Computed values

Compound	Space group	System	Method	V/N [A^3/atom]	measured
MgZrSb	P4/nmm, no. 129	-	rSCAN	23.2	-
La2InGe	P4/mmm	-	SCAN+rVV10	27.8	-
Pb$_{2}$MgSnTe$_{4}$	R3m, no. 160	biaxially strained by -2% in the (11$\bar{2}$0) plane	r2SCAN	31.4	-
In$_{2}$Te	C2/m, no. 12	biaxially strained by -1.5% in the (001) plane	HSE06	30.2	-
CaCu2Si	R-3m	-	BEEF-vdW	18.4	-
NaYO2	P63/mmc	+1% uniaxial strain along [11-20]	PBEsol	13.9	unstrained NaYO2 (C2/c): volume 13.62 Å³/atom (diffraction)
Ca$_{4}$Nb$_{2}$S$_{9}$	P6$_{3}$/m, no. 176	-	MACE-MPA-0 (machine-learned potential)	24.8	-
ordered Hg$_{0.5}$Zn$_{0.5}$Te	I$\bar{4}$2d, no. 122	3 GPa	PBEsol	29.2	-
LuTi2InC	P4/mmm	-	SOGGA	16.6	-
Sr$_{2}$TiNbO$_{6}$	I4/m, no. 87	+2% uniaxial strain parallel to [110]	r2SCAN	12.7	-
ordered Ta$_{0.75}$Nb$_{0.25}$W$_{1.5}$Mo$_{0.5}$	Immm, no. 71	-	HSE06	16.3	-
K$_{2}$WO$_{2}$F$_{4}$	C2/m, no. 12	-	vdW-DF2	15.9	-
NbGe2	I4/mmm	-	mBEEF	15.9	-
ordered Hg$_{0.5}$Zn$_{0.5}$Se	Pmc2$_{1}$, no. 26	-	LDA	24.7	-
ZrSiC$_{2}$	P6$_{3}$mc, no. 186	biaxially strained by -0.75% in the (0001) plane	PBEsol	13.0	-
Cd$_{5}$OS$_{4}$	I$\bar{4}$m2, no. 119	-	PBEsol	22.6	-